Simulation summary

[DFT-PBEsol] GeBiSbTe4, sheet (remark: doubtful): electron affinity = 4.8 eV
[DFT-PBEsol] TaCo2 [Fd-3m]: volume = 12 Å³ per atom [experiment: volume = 12.59 Å³/atom (diffraction)]
[DFT-PBEsol] Ta5Mo3 [P4/mmm] (remark: doubtful: it relaxed to a cell whose proportions differ from the given one's by over 8%): elastic Debye temperature = 272.6 K
[DFT-HSE06] TiNb2In [P42/mmc]: calculated band gap = 0.0 eV
[DFT-PBEsol] InAl2GaP3Sb [Imm2]: energy of formation = -0.3 eV per atom
[MACE-MPA-0 (machine-learned potential)] La2Pt3Cd3 [Amm2]: bulk modulus = 58 GPa
[AK13] ordered In0.5Ga0.25Al0.25N [Amm2], under uniaxial strain of +1% in the [100] direction, other dimensions fixed: median energy of the optical transitions = 7.129 eV
[rev-vdW-DF2] Ti3S5Se [P3m1]: volume = 19 Å³ per atom
[PBEsol+D3(BJ)] C6N4 [P21/c], -0.8% equibiaxial strain in (010): mean electron mass = 1.49 electron masses
[DFT-r2SCAN] CuFe2Se4 [C2/m] (remark: doubtful): volume = 18 Å³ per atom
[DFT-HSE06] Ge2Sb2Te3S2 [Cm], in the unit cell of Sn2Sb2Te3S2: calculated band gap = 0.2 eV
[DFT-PBEsol] CaPt3Si2 [P6/mmm]: density of states within about 0.2 eV of the Fermi level = 0.475 states/eV per atom, shear modulus (Hill average) = 62.83 GPa, Young's modulus (Hill average) = 167.5 GPa, elastic constant C12 = 113.3 GPa, elastic constant C13 = 130.3 GPa, elastic constant C44 = 62.40 GPa
[EAM (force field)] Co2AgNi5 [P2]: volume = 12 Å³ per atom
[MACE-MPA-0 (machine-learned potential)] PtCu5Al4 [P3m1]: energy of formation = -0.1 eV per atom
[optB88-vdW] B1 TiC: volume = 10 Å³ per atom [experiment: volume = 10.13 Å³/atom (diffraction)]
[DFT-r2SCAN] CdPt2Al [P4/mmm]: bulk modulus = 173 GPa